PBEsol run on C (Ia-3), -2.4% biaxial strain in the (110) plane finished: V/N = 5.3 A^3/atom; vs experiment: unstrained C (Fd-3m): volume = 5.67 Å³/atom (diffraction)
PET-MAD-S 1.6 (machine-learned potential) run on SrPt2 (Fd-3m) finished: V/N = 20.0 A^3/atom
r2SCAN run on PbSSeSn (#25), ε_biax = -1.5% in the (001) plane finished: V/N = 27.1 A^3/atom
PBE run on Co2IP (#187), pressurized to 5 GPa finished: V/N = 15.3 A^3/atom